First-principles data

BeZnSe2 [R3m], +1% biaxial strain in the (0001) plane
functional: PBEsol
elastic modulus C33: 139.9 GPa
elastic modulus C44: 33.77 GPa
strain energy E_s: 1.491 meV per atom
average of the two in-plane principal stresses (tension taken as positive): 1.422 GPa
ν (Hill average): 0.269
longitudinal sound velocity v_l (polycrystalline): 4.891 km/s

NaIn2 [P63/mmc]
functional: PBEsol
elastic modulus C33: 24.93 GPa
elastic modulus C44: 8.26 GPa
direction-averaged Drude plasma frequency: 5.765 eV
bare in-plane plasma frequency ω_p,ab: 4.272 eV
free-carrier plasma energy in the c direction: 7.950 eV
ρ_0λ averaged over transport directions: 14.75 10⁻¹⁶ Ω m²

InAl2N3 [I-4m2]
functional: PBEsol
elastic modulus C33: 232.8 GPa
elastic modulus C44: 122.7 GPa
ν (Hill average): 0.287
theoretical Vickers hardness (H_v, empirical model): 13.27 GPa
longitudinal sound velocity v_l (polycrystalline): 7.776 km/s
transverse acoustic velocity v_T in polycrystalline form: 4.248 km/s

HfWVC3 [P3m1]
functional: PBEsol
elastic modulus C33: 510.5 GPa
elastic modulus C44: 236.8 GPa
direction-averaged Drude plasma frequency: 4.584 eV
bare in-plane plasma frequency ω_p,ab: 4.732 eV
free-carrier plasma energy in the c direction: 4.273 eV
ρ_0λ averaged over transport directions: 10.91 10⁻¹⁶ Ω m²

LaScInN3 [I4mm]
functional: PBEsol
elastic modulus C33: 185.0 GPa
elastic modulus C44: 56.10 GPa
ν (Hill average): 0.293
longitudinal sound velocity v_l (polycrystalline): 5.833 km/s
transverse acoustic velocity v_T in polycrystalline form: 3.156 km/s
Debye temperature derived from elastic moduli: 433.3 K

2H-SnS2, under biaxial strain of +1.6% in the (0001) plane
functional: PBE+D3(BJ)
elastic modulus C33: 27.82 GPa
elastic modulus C44: 12.36 GPa
strain energy E_s: 4.762 meV per atom
average of the two in-plane principal stresses (tension taken as positive): 2.225 GPa
ν (Hill average): 0.224
experiment: unstrained SnS2 (2H (also labelled 1T), trigonal berndtite, P-3m1): C33 = 39 GPa (single crystal, 295 K, rho*v_L^2 from time-domain Brillouin scattering velocity)

LiBaSb [P6_3/mmc]
functional: PBEsol
elastic modulus C33: 44.85 GPa
elastic modulus C44: 27.89 GPa
ν (Hill average): 0.197
longitudinal sound velocity v_l (polycrystalline): 3.725 km/s
transverse acoustic velocity v_T in polycrystalline form: 2.287 km/s
Debye temperature derived from elastic moduli: 239.9 K

IrPtNiAl3 [P4mm]
functional: PBEsol
elastic modulus C33: 230.6 GPa
elastic modulus C44: 116.1 GPa
direction-averaged Drude plasma frequency: 5.275 eV
bare in-plane plasma frequency ω_p,ab: 5.359 eV
free-carrier plasma energy in the c direction: 5.103 eV
ρ_0λ averaged over transport directions: 12.80 10⁻¹⁶ Ω m²

ZrTaAl2 [P4/mmm]
functional: r2SCAN
elastic modulus C33: 192.9 GPa
elastic modulus C44: 118.0 GPa
direction-averaged Drude plasma frequency: 5.337 eV
bare in-plane plasma frequency ω_p,ab: 5.364 eV
free-carrier plasma energy in the c direction: 5.284 eV
ρ_0λ averaged over transport directions: 11.81 10⁻¹⁶ Ω m²

RuIrCuPt [P4mm]
functional: PBEsol
elastic modulus C33: 366.7 GPa
elastic modulus C44: 156.2 GPa
direction-averaged Drude plasma frequency: 5.941 eV
bare in-plane plasma frequency ω_p,ab: 6.331 eV
free-carrier plasma energy in the c direction: 5.070 eV
ρ_0λ averaged over transport directions: 7.823 10⁻¹⁶ Ω m²

TiWRuC [P-6m2]
functional: PBEsol
elastic modulus C33: 514.1 GPa
elastic modulus C44: 72.31 GPa
ν (Hill average): 0.325
longitudinal sound velocity v_l (polycrystalline): 6.071 km/s
transverse acoustic velocity v_T in polycrystalline form: 3.094 km/s
Debye temperature derived from elastic moduli: 445.7 K

CdHgS2 [P3m1]
functional: PBEsol
elastic modulus C33: 93.59 GPa
elastic modulus C44: 13.85 GPa
ν (Hill average): 0.376
longitudinal sound velocity v_l (polycrystalline): 3.645 km/s
transverse acoustic velocity v_T in polycrystalline form: 1.626 km/s
Debye temperature derived from elastic moduli: 186.4 K

ordered Sc0.5Ga0.5N [R-3m], under biaxial strain of +0.5% in the (0001) plane
functional: PBEsol
elastic modulus C33: 417.5 GPa
elastic modulus C44: 83.50 GPa
strain energy E_s: 0.775 meV per atom
average of the two in-plane principal stresses (tension taken as positive): 2.529 GPa
ν (Hill average): 0.294
longitudinal sound velocity v_l (polycrystalline): 7.783 km/s

alpha-GeTe
functional: PBEsol
elastic modulus C33: 56.39 GPa
elastic modulus C44: 41.05 GPa
ν (Hill average): 0.199
longitudinal sound velocity v_l (polycrystalline): 3.730 km/s
transverse acoustic velocity v_T in polycrystalline form: 2.287 km/s
Debye temperature derived from elastic moduli: 253.1 K
experiment: Poisson's ratio = 0.27 (resonant ultrasound spectroscopy at room temperature), longitudinal speed of sound = 3.3 km/s (polycrystal, resonant ultrasound spectroscopy), transverse speed of sound = 1.8 km/s (polycrystal, resonant ultrasound spectroscopy), Debye temperature = 205 K (trigonal, distorted NaCl, calorimetric, 3-D Debye fit to heat capacity, 50 K to room temperature)

AlN, under biaxial strain of -0.5% in the (0001) plane
functional: PBEsol
elastic modulus C33: 371.9 GPa
elastic modulus C44: 108.9 GPa
strain energy E_s: 0.775 meV per atom
average of the two in-plane principal stresses (tension taken as positive): -2.313 GPa
ν (Hill average): 0.258
longitudinal sound velocity v_l (polycrystalline): 10.60 km/s
experiment: unstrained AlN (P63mc): C33 = 388.5 GPa (single crystal, ultrasonic pulse-echo), longitudinal speed of sound = 10500 m/s, or 10.5 km/s (ceramic); unstrained AlN (hexagonal, P63mc): Poisson's ratio = 0.25 (ceramic); unstrained AlN (wurtzite, P63mc): C44 = 125 GPa (298 K)

tetragonal TlInSe2 [I4/mcm]
functional: PBEsol
elastic modulus C33: 78.82 GPa
elastic modulus C44: 12.92 GPa
ν (Hill average): 0.288
longitudinal sound velocity v_l (polycrystalline): 2.615 km/s
transverse acoustic velocity v_T in polycrystalline form: 1.426 km/s
Debye temperature derived from elastic moduli: 157.5 K
experiment: C33 = 83.54 GPa (single crystal, ultrasonic pulse-echo overlap), C44 = 11.88 GPa (single crystal, ultrasonic pulse-echo overlap)